Calculated properties

Q: What does r2SCAN give for cesium silver indium chloride double perovskite in Fm-3m?
A: The enthalpy of formation is -1.68 eV atom⁻¹.

Q: What does r²SCAN+rVV10 give for chalcopyrite cadmium germanium arsenide?
A: The average volume per atom is 24.9 Å³/atom.

Experimentally, CdCr2S4 (Fd-3m) has an electronic permittivity of 7.6 (polycrystal, 295 K, far-infrared spectra).
Task: estimate the PBE+U result for spinel CdCr2S4 in Fd-3m.
Answer: electronic contribution to the dielectric constant 9.05

In experiments on SrHfO3 (Pnma), the formation enthalpy is -426.26 kcal/mol (298 K).
Q: What does B3LYP give for orthorhombic strontium hafnate in Pnma?
A: The enthalpy of formation is -3.65 eV atom⁻¹.

In the lab, GdNi (Cmcm) shows a volume of 20.62 Å³/atom (diffraction).
Task: estimate the LDA result for GdNi in Cmcm.
Answer: average volume per atom 18.7 Å³/atom

Experiment gives ScPO4 (I41/amd) a = 6.578, c = 5.796 Å (tetragonal).
Q: What does vdW-DF-cx give for xenotime-type scandium phosphate?
A: The cell length a is 6.586 Å and the length of lattice vector c is 5.800 Å.

Measurements on VO (Fm-3m) find a = 4.068 Å.
Q: What does PBEsol give for rock-salt vanadium monoxide?
A: The cell length a is 4.186 Å.

Q: What does PBEsol give for BSb in F-43m?
A: The average volume per atom is 17.8 Å³/atom.